{"compound": "Ni3Al2Sb2", "space_group": "Cm, No. 8", "system": "+3.6% [001]/[010] shear strain", "method": "r²SCAN", "density of states within about 0.2 eV of the Fermi energy [states/eV per atom]": 0.397}
{"compound": "GeSi3", "space_group": "P21/m, No. 11", "method": "GW (G0W0 from PBE)", "calculated VBM–CBM gap [eV]": 0.8}
{"compound": "HfTa2NbC4", "space_group": "Cm", "system": "-2.25% biaxial strain in the (001) plane", "method": "GGA-PBEsol", "density of states within about 0.2 eV of the Fermi energy [states/eV per atom]": 0.301, "strain energy Es [meV per atom]": 26.63, "average of the two in-plane principal stresses (tension taken as positive) [GPa]": -17.31}
{"compound": "TaNbN2", "space_group": "P3m1, No. 156", "method": "PET-MAD-S 1.6 (machine-learned potential)", "modulus of rigidity (Hill average) [GPa]": 62.40, "Young's modulus (Voigt–Reuss–Hill average) [GPa]": 172.2, "elastic tensor component C11 [GPa]": 288.4, "elastic tensor component C12 [GPa]": 194.2, "elastic tensor component C13 [GPa]": 163.7, "elastic tensor component C33 [GPa]": 619.0}
{"compound": "GaTe", "space_group": "P63/mmc, No. 194", "method": "DFT-LDA", "remark": "doubtful: it includes the strain energy of another functional's geometry", "relative total energy (P-6m2 phase taken as zero) [meV per atom]": 172.7}
{"compound": "SrCd2As2", "space_group": "P-3m1", "system": "+2.4% biaxial strain in the (0001) plane, other dimensions held", "method": "GGA-PBEsol", "strain energy Es [meV per atom]": 10.98, "average of the two in-plane principal stresses (tension taken as positive) [GPa]": 2.973}
{"compound": "Pb3HfZr2O9", "space_group": "Cmmm, No. 65", "method": "GGA-PBE", "remark": "doubtful", "conduction-band effective mass [m_0]": 0.27}
{"compound": "SnGeSi2O8", "space_group": "Cmmm, No. 65", "method": "r²SCAN", "calculated lowest direct bandgap [eV]": 3.465}
{"compound": "KCuTiN2", "space_group": "P-4m2, No. 115", "system": "+1% biaxial strain parallel to (001), zero out-of-plane strain", "method": "GGA-PBEsol", "remark": "without LO-TO splitting", "highest Γ-point phonon frequency [1/cm]": 529}
{"compound": "Ga2AlSb3", "space_group": "Imm2, No. 44", "method": "vdW-DF-cx", "lowest zone-center optical phonon frequency (negative if imaginary) [1/cm]": 52.88}
{"compound": "VNiSi", "space_group": "F-43m, No. 216", "method": "PET-OMat-S (machine-learned potential)", "aggregate compressional wave velocity VP [km s⁻¹]": 6.748, "isotropic aggregate VS [km s⁻¹]": 3.600, "θD^el [K]": 501.2}
{"compound": "PtPdSi2", "space_group": "Pmc21, No. 26", "system": "uniaxially strained by -2% along [001]", "method": "r²SCAN", "unit-cell edge length a [Å]": 3.562, "b [Å]": 6.070, "c [Å]": 5.489, "theoretical density [g/cc]": 10.01, "average distance from each atom to its closest neighbor [Å]": 2.419, "shortest bond length from Pd to its first coordination sphere [Å]": 2.438}
{"compound": "In2TeSe", "space_group": "Cm, No. 8", "system": "uniaxially strained by -0.8% along [100]", "method": "PBE+D4", "calculated lowest direct bandgap [eV]": 0.239}
{"compound": "γ-GaSe", "system": "+2% (0001) biaxial strain", "method": "PBE+D3(BJ)", "atomic volume [Å^3/atom]": 25, "observed": "unstrained GaSe (P63/mmc): volume = 24.24 Å³/atom (diffraction)"}
{"compound": "TiWIr3Ni3", "space_group": "Pmm2, No. 25", "method": "PET-OMat-S (machine-learned potential)", "bulk elastic modulus [GPa]": 255}
{"compound": "CdHgZnS3", "space_group": "Cm", "method": "r²SCAN", "atomic volume [Å^3/atom]": 24}